Calculated properties

4H-SiC, (10-10) surface, H-terminated 5.3 Å slab; PBE0@PBE; theoretical band gap 4.90 eV [experimental value: bulk SiC (4H, P63mc): band gap = 3.26 eV (indirect)]
GeSb$_2$SeTe$_3$ (R3m, #160); rev-vdW-DF2; lattice constant a 4.215 Å; lattice constant c 40.55 Å; density 6.213 g/cm³; mean distance to the nearest neighbour 2.943 Å; mean spacing of the layers 13.52 Å
RuIr (P-6m2, #187), (11-20) surface, film thickness 9.5 Å; PET-MAD-S 1.6 (machine-learned potential); surface energy 3.36 J/m²
HfZrO4 (I41/a), (110) surface, 5.4 Å film; vdW-DF-cx (remark: doubtful: it includes the strain energy of another functional's geometry); surface energy 2.02 J/m²
Sb$_3$GaS$_4$Te$_2$ (Cm, #8); rev-vdW-DF2; formation energy -0.31 eV per atom
SnSSe (P3m1, #156), 2D form, 2 monolayers; HSE03 (remark: doubtful); ionization potential 6.75 eV
Sc$_2$InN$_3$ (Immm, #71), (0 0 1) surface, film thickness 19.2 Å; DFT-PBE (remark: doubtful: it includes the strain energy of another functional's geometry); surface energy 2.53 J/m²
TaSe$_2$, point defect Bi$_{Se}$ in a sheet, 1 out of 24; revPBE (remark: doubtful); work function 5.18 eV
Ag$_3$In$_2$BiO$_6$ (C2/m, #12); PBE+D3(BJ) (remark: doubtful: it includes the strain energy of another functional's geometry); energy of mixing from AgInO2 and AgBiO2 in the R-3m structure -8.063 meV/atom
Ag$_3$Zn (C2/m, #12), (0 1 0) surface, film thickness 8.5 Å; DFT-PBE (remark: doubtful: it includes the strain energy of another functional's geometry); surface energy 0.86 J/m²
CsCl-type CoFe; DFT-PBE; volume 11.5 Å³ per atom [experimental value: volume = 11.66 Å³/atom (diffraction)]
wurtzite LiCl, point defect Br$_{Cl}$, 1 out of 24; DFT-HSE06; theoretical widest gap near the Fermi level 7.031 eV; theoretical gap between filled and empty levels 7.031 eV [experimental value: undoped LiCl (rock salt, Fm-3m): band gap = 9.4 eV (mostly low-temperature values)]
TiSi (Cmmm, #65), point defect Ta$_{Ti}$, 1 out of 16; DFT-PBE; lattice constant a 3.629 Å; lattice constant b 4.256 Å; lattice constant c 3.807 Å; mean distance from the doped site to its 12 nearest neighbours 2.784 Å; change in volume per atom 0.561 %
ZrPt$_2$Se$_6$ (P-3m1, #164); GFN1-xTB (tight binding); density of states within about 0.4 eV of the Fermi level 0.600 states/eV per atom
WGeSi (I4mm, #107), (1 0 0) surface, film thickness 8.1 Å; DFT-r2SCAN; density of states within about 0.2 eV of the Fermi level 0.510 states/eV per atom
Na$_2$PdC$_2$ (P-3m1, #164), (11-20) surface, film thickness 4.5 Å; DFT-PBEsol; surface energy 0.42 J/m²